DFT results

Task: estimate the OFR2 result for TiTaPt2AlCu3 [Pmm2] (-2% biaxial strain in the (001) plane).
Answer: density of states within about 0.2 eV of the Fermi level 0.621 states/eV per atom

Task: estimate the HSE06 hybrid DFT result for VMoGe3As [Cm].
Answer: calculated band gap 0.00 eV

Task: estimate the DFT (PBEsol) result for cesium hexafluorogermanate [Fm-3m].
Answer: lowest optical phonon at the zone centre (negative if imaginary) 61.02 cm⁻¹, mean electronic relative permittivity 2.114, long-wavelength refractive index (mean over directions) 1.454 and birefringence (extraordinary less ordinary index) 0.000

Q: What does r2SCAN+rVV10 give for BaIrSiO6 [P312] (+6.75% shear strain between [0001] and [11-20])?
A: The density of states within about 0.2 eV of the Fermi level is 0.188 states/eV per atom, the spin polarisation near the Fermi level is 63.94 % and the largest spin moment on one atom is 1.528 μB.

Q: What does DFT-LDA give for Mg2CdI6 [C2/m] (at 2 GPa) (remark: doubtful)?
A: The hole mass (harmonic mean over directions) is 0.793 m_e.

Q: What does r2SCAN meta-GGA give for rock-salt tin monosulfide (at 1.5 GPa)?
A: The lattice constant a is 5.764 Å, the density is 5.229 g/cm³, the mean distance to the nearest neighbour is 2.882 Å, the shortest distance from S to its first shell of neighbours is 2.882 Å, the longest distance from S to its first shell of neighbours is 2.882 Å and the change in volume is -2.397 %.
In experiments on SnS (NaCl type, Fm-3m) at ambient pressure, a = 5.8 Å (298 K). In experiments on SnS (herzenbergite, Pnma) at ambient pressure, the density is 5.2 g/cm³ (from X-ray cell).

Task: estimate the HSE06 hybrid DFT result for Ca2Cu2PAs [P-6m2].
Answer: calculated smallest direct gap 1.334 eV

Q: What does r2SCAN meta-GGA give for TaTi3C4 [Pm-3m]?
A: The density is 7.407 g/cm³, the mean distance to the nearest neighbour is 2.186 Å, the lattice constant a is 4.371 Å and the mean distance from the Ti site to its 6 nearest neighbours is 2.186 Å.

Task: estimate the DFT (PBEsol) result for ordered Ge6.5Si0.5C [Cm] (-3% uniaxial strain along [001]).
Answer: volume 19.1 Å³/atom

Task: estimate the r2SCAN meta-GGA result for MgVN2 [R-3m] (spins alternating (11-20) planes).
Answer: density of states within about 0.4 eV of the Fermi level 0.476 states/eV per atom, largest spin moment on one atom 0.518 μB and energy relative to the ferromagnetic start 81.18 meV per V atom

Q: What does OFR2 give for K2AlF6 [P-3m1] (at 15 GPa)?
A: The density of states within about 0.2 eV of the Fermi level is 1.206 states/eV per atom.

Q: What does PBEsol+D3(BJ) give for CClN [Pmmn] (at 3 GPa) (remark: without LO-TO splitting)?
A: The top optical phonon is 2225 cm-1.
In the lab, CClN (Pmmn) at ambient pressure shows a highest zone-centre phonon of 2210 cm⁻¹ (polycrystal, 78 K, Raman).

Q: What does r2SCAN meta-GGA give for Ba2LaRuO6 [P-1]?
A: The volume is 15.7 Å³/atom.
As measured, it has a volume of 15.59 Å³/atom (diffraction).

Task: estimate the HSE06 hybrid DFT result for BaSc2FeO6 [R-3].
Answer: calculated band gap 2.93 eV

Task: estimate the DFT (PBEsol) result for LaAuO2 [P2/c].
Answer: calculated band gap 1.02 eV

Q: What does DFT (PBEsol) give for MnNi6Zn [P-6m2] (-3.6% uniaxial strain along [1-100], other dimensions held) (remark: doubtful)?
A: The energy relative to the unstrained cell is 15.77 meV/atom.